DFT results

| compound | space group | method | remark | V/N [Å³ per atom] | experimental value |
|---|---|---|---|---|---|
| monoclinic sodium bismuth titanate | C2/m | PBE | - | 15.7 | - |
| Na3Ag5Se4 | P-43m | PBEsol | - | 21.8 | - |
| monoclinic CoNiPt$_6$Si$_8$ (cobalt nickel platinum silicide) | Cm | AM05 | - | 14.0 | - |
| corundum V2O3 | R-3c | CHGNet 0.3.0 (machine-learned potential) | doubtful: it relaxed to a cell whose proportions differ from the given one's by over 8% | 10.8 | volume 9.91 Å³/atom (diffraction) |
| monoclinic WMoTe$_4$ (tungsten molybdenum telluride) | Pm | PBE+D3(BJ) | - | 24.5 | - |
| tetragonal YPbPS | P4/mmm | PET-OMAD-S (machine-learned potential) | - | 23.6 | - |
| monoclinic Sn$_3$GeO$_8$ | C2/m | MACE-MPA-0 (machine-learned potential) | - | 11.8 | - |
| wurtzite indium antimonide | - | PBE+D3 | - | 35.9 | InSb (F-43m): volume 34.12 Å³/atom (diffraction) |
| orthorhombic TiPdSi$_2$ (titanium palladium silicide) | Pmn2$_1$ | PBE | - | 14.7 | - |
| ZrTiGe2Si2 | C2 | PET-OMAD-S (machine-learned potential) | - | 15.9 | - |
| ZrTiSi4 | Pm | r2SCAN | - | 15.5 | - |
| wurtzite CdTe | P63mc | PET-OMat-S (machine-learned potential) | - | 36.4 | CdTe (F-43m): volume 34.01 Å³/atom (diffraction) |
| NaCl-type strontium telluride | - | r2SCAN | - | 37.6 | - |
| alpha-LiAlO2 | R-3m | PET-OMAD-S (machine-learned potential) | - | 8.0 | LiAlO2 (P41212): volume 10.52 Å³/atom (diffraction) |
| monoclinic Si$_6$GeC$_5$ | Cm | GFN1-xTB (tight binding) | - | 13.0 | - |
| HfTiN2Cl2 | P21/m | PBE+D3(BJ) | - | 17.9 | - |
| Ge2Si | Imma | r2SCAN | - | 21.8 | - |
| MgCd3Se2TeS | Pm | PBE | - | 30.0 | - |
| orthorhombic MgCdZn$_2$O$_4$ (magnesium cadmium zinc oxide) | Amm2 | PBE | - | 13.9 | - |
| trigonal CdHgTe$_2$ (cadmium mercury telluride) | P3m1 | PET-MAD-S 1.6 (machine-learned potential) | - | 35.4 | - |
| orthorhombic GeSi$_3$ | Imm2 | rev-vdW-DF2 | - | 21.1 | - |
| monoclinic Ga$_4$N$_3$Cl$_3$ | Cm | PBE+D3(BJ) | - | 19.2 | - |
| monoclinic K$_2$Na$_5$AgSe$_4$ (potassium sodium silver selenide) | Cm | PBE | - | 27.4 | - |
| orthorhombic Pb$_2$HfSnO$_6$ (lead hafnium tin oxide) | Pmm2 | PBE | - | 14.4 | - |